Simulation summary

| Crystal | Space group | Case | experimental value | Functional | Remark | Result |
|---|---|---|---|---|---|---|
| rhombohedral VIn3O6 | R3 | FM state | - | LDA | doubtful: it includes the strain energy of another functional's geometry | formation energy from the elements -1.98 eV per atom |
| hexagonal CeTeF | P63/mmc | - | - | PBEsol | - | theoretical density 7.161 g/cm³; average nearest-neighbor distance 2.692 Å; lattice constant a 4.164 Å; unit-cell edge length c 8.854 Å; mean distance between the tellurium site and the 12 closest atoms 3.268 Å |
| tetragonal cadmium orthogermanate (Cd2GeO4) | I4/mmm | - | Cd2GeO4 (Pnma): volume 13.54 Å³/atom (diffraction) | PBEsol | - | atomic volume 11.5 Å3/atom |
| trigonal Sr3Al3Si2VO14 | P321 | - | - | r2SCAN | - | second-order elastic constant C33 218.2 GPa; second-order elastic constant C44 68.07 GPa; Poisson's ratio νH in the Hill approximation 0.280; aggregate compressional wave velocity VP 6.950 km s⁻¹; S-wave velocity of the polycrystalline material 3.842 km s⁻¹; elastic Debye temperature θD 551.1 K |
| WCu | Pmma | on the lattice of WIr | - | PBEsol | - | density of electronic states g(E) within roughly 0.2 eV on either side of the Fermi level 0.666 states/eV per atom; Fermi-surface average of vF 4.349 10⁵ m/s |
| UCuAs2 | P4/nmm | - | - | PBEsol+SOC | - | density of electronic states g(E) within roughly 0.2 eV on either side of the Fermi level 1.502 states/eV per atom; highest spin moment of any atom 1.563 Bohr magnetons; magnitude of the largest atomic orbital magnetic moment 2.080 Bohr magnetons |
| rhombohedral Ag2SnCl6 | R-3 | - | - | rev-vdW-DF2 | - | formation energy from the elements -0.86 eV per atom |
| monoclinic Mn2Ge4SeTe5 | C2/m | - | - | r2SCAN | not the ground state | net spin moment 0.83 Bohr magnetons per atom |
| tetragonal FePt6Ag | P4/mmm | - | - | MACE-MPA-0 (machine-learned potential) | - | atomic volume 15.4 Å3/atom |
| tetragonal PdNi2In | P4/mmm | - | - | PBEsol | - | theoretical density 10.32 g/cm³; average nearest-neighbor distance 2.668 Å; lattice constant a 3.828 Å; unit-cell edge length c 3.717 Å; mean distance between the indium site and the 12 closest atoms 2.681 Å |
| monoclinic Ge2H12B2N2 | P21/c | external pressure of 3 GPa | - | r2SCAN+rVV10 | - | hole conductivity effective mass (directional harmonic mean) 1.340 m0 |
| trigonal Hf3SSeTe4 | P3m1 | (0001) in-plane biaxial strain of +1.6%, no out-of-plane cell relaxation | - | r2SCAN+D3(BJ) | - | density of electronic states g(E) within roughly 0.2 eV on either side of the Fermi level 0.111 states/eV per atom; strain energy 5.232 meV atom⁻¹; mean in-plane normal stress in the tension-positive convention 1.881 GPa |